DFT results

compound, symmetry, system, expt., functional, remark, result
InS, -, "2D form, +2.4% uniaxial strain along a shortest lattice vector", -, AM05, doubtful, directionally averaged hole effective mass (harmonic mean) 3.246 m_0
tetragonal B2PN, No. 115, -1.6% biaxial strain in the (001) plane, -, PET-OMat-S (machine-learned potential), without LO-TO splitting, highest-frequency Γ mode without LO–TO splitting 912 cm-1
monoclinic SnZnO2, No. 6, -, -, PET-OMat-S+D3(BJ) (machine-learned potential), -, volume per atom 15 Å^3/atom
cubic Cs3Sb, -, -, -, PBE, -, conduction-band effective mass 0.17 m_0
monoclinic LuGa2AlO6, No. 8, +3% biaxial strain in the (001) plane, -, PBE, -, volume per atom 12 Å^3/atom
monoclinic Al7GaN4P4, No. 6, -, -, PET-OMat-S+D3(BJ) (machine-learned potential), -, volume per atom 15 Å^3/atom
monoclinic Mg4HfTiO8, No. 12, -, -, r2SCAN+rVV10, doubtful, conduction-band effective mass 1.98 m_0
Pt3RuGe2Si2, Pm, -, -, PBE, -, volume per atom 16 Å^3/atom
Ga2AlAs3, I-4m2, -, -, PBEsol, -, volume per atom 23 Å^3/atom
trigonal LaTiAl2O6, No. 164, -, -, MACE-MPA-0 (machine-learned potential), -, volume per atom 12 Å^3/atom
orthorhombic W2CrReO12, No. 44, -, -, PBEsol, -, largest single-site spin moment (m_max) 0.355 μ_B
monoclinic MnFe2Ni3, No. 12, -3% uniaxial strain along [100], -, PBEsol, -, a-axis lattice constant 12.41 angstrom; b-axis length 2.495 angstrom; c-axis length 4.270 angstrom; calculated density 9.010 g/cm^3; average nearest-neighbor distance ⟨dNN⟩ 2.414 angstrom; shortest Ni nearest-neighbour distance 2.414 angstrom
BaSiF6, P2/m, -, BaSiF6 (R-3m): volume 13.08 Å³/atom (diffraction), PBE, -, volume per atom 14 Å^3/atom
tetragonal HfTa2NbC4, No. 139, +0.75% biaxial strain in the (110) plane, -, PBEsol, -, electronic density of states near the Fermi level (within about 0.2 eV) 0.291 states/eV per atom; elastic strain energy 2.534 meV per atom; average of the two in-plane principal stresses (tension taken as positive) 4.998 GPa
In2ZnGe, Cmcm, on the lattice of Na2ZnGe, -, PBE, doubtful, electronic density of states near the Fermi level (within about 0.2 eV) 0.446 states/eV per atom
Hf2ZrTiO8, Pm, -, -, B3LYP, -, calculated band gap 4.9 eV
tetragonal ZrWO5, No. 107, -, -, r²SCAN, -, calculated density 4.297 g/cm^3; average nearest-neighbor distance ⟨dNN⟩ 1.873 angstrom; a-axis lattice constant 5.318 angstrom; c-axis length 9.703 angstrom; average distance from the Zr site to its 5 nearest neighbors 2.028 angstrom
tetragonal NiCu2AuSn2, No. 107, on the lattice of AgCu2AuSn2, -, PBEsol, -, average nearest-neighbor distance ⟨dNN⟩ 2.589 angstrom; average distance from the Ni site to its 9 nearest neighbors 2.710 angstrom
Nb2W2SSe7, P3m1, at 8 GPa, -, LDA, -, volume per atom 18 Å^3/atom
monoclinic Mo4S3Se4Te, No. 8, "+1.6% uniaxial strain along [010], other dimensions held", -, r2SCAN+D3(BJ), -, directionally averaged hole effective mass (harmonic mean) 0.941 m_0; elastic strain energy 2.770 meV per atom; uniaxial stress (tension positive) 2.901 GPa
tetragonal ordered In0.75Ga0.25S, No. 121, -, -, mBJ, -, calculated minimum direct band gap 0.695 eV
trigonal TiPtS2Se2, No. 164, on the lattice of SnPtS2Se2, -, PBE+D3(BJ), doubtful, electronic density of states near the Fermi level (within about 0.2 eV) 0.215 states/eV per atom
rhombohedral Al2O3, No. 148, +1.6% biaxial strain in the (0001) plane, "unstrained Al2O3 (sapphire, R-3c): density 3.98 g/cm³ (293 K)", PBEsol, -, a-axis lattice constant 4.910 angstrom; c-axis length 13.39 angstrom; calculated density 3.634 g/cm^3; average nearest-neighbor distance ⟨dNN⟩ 1.879 angstrom; shortest O nearest-neighbour distance 1.864 angstrom; d_max from O to its first coordination shell 2.032 angstrom
monoclinic ordered IrGe0.25Si0.75, No. 6, -, -, optB86b-vdW, doubtful: it includes the strain energy of another functional's geometry, ΔEf -0.6 eV/atom